Simulation summary

Within LDA, hexagonal phosphorus trichloride (space group #173) is found to have a theoretical min. direct gap of 3.839 eV. monoclinic hafnium titanate (space group #14) (under +6.75% shear between [001] and [010]) was studied in GLLB-SC, where its theoretical min. direct gap equals 4.191 eV. Al3P2As (space group P3m1) (-1.6% biaxial strain in the (0001) plane) was studied in HSE06@PBE, where its theoretical min. direct gap equals 3.208 eV. trigonal ZnCdSe$_2$ (zinc cadmium selenide) (space group #156) was studied in PBE, where its theoretical min. direct gap equals 0.619 eV. Experimentally, ZnCdSe2 (alloy, F-43m) has a band gap of 2.1 eV (experimental value quoted from Adachi's 2009 compilation). rhombohedral bismuth(III) telluride (space group #166) (ε$_{biax}$ = +0.75% in the (0001) plane) was studied in HSE06@PBE, where its theoretical min. direct gap equals 0.475 eV. Measurements on unstrained Bi2Te3 (R-3m) find a smallest direct gap of 0.18 eV. Within HSE06, GaNbC2 (space group P63mc) (on the lattice of GaVC2) is found to have a theoretical min. direct gap of 0.977 eV. Within B3LYP, trigonal In$_3$AlP$_4$ (indium aluminum phosphide) (space group #156) is found to have a theoretical min. direct gap of 2.313 eV. Measurements on In3AlP4 (alloy, P63mc) find a band gap of 2.05 eV (nanostructure, 300 K, cathodoluminescence). Within HSE06@PBE, tetragonal BaCaHf$_2$O$_6$ (barium calcium hafnium oxide) (space group #123) (at p = 9 GPa) is found to have a theoretical min. direct gap of 5.560 eV. Within PBE, monoclinic HfZrS$_4$ (hafnium zirconium sulfide) (space group #12) is found to have a theoretical min. direct gap of 0.758 eV. Within HSE06@PBE, monoclinic GeSiO$_4$ (space group #3) is found to have a theoretical min. direct gap of 6.345 eV. Within HSE06, orthorhombic AgCuO (silver copper oxide) (space group #67) ([001] axis strained uniaxially by -1%) (remark: doubtful: the step to a band edge, which was taken from another method's bands, may not hold here) is found to have a theoretical min. direct gap of 1.617 eV. Within r2SCAN, SnSiO4 (space group F-43m) is found to have a theoretical min. direct gap of 3.706 eV.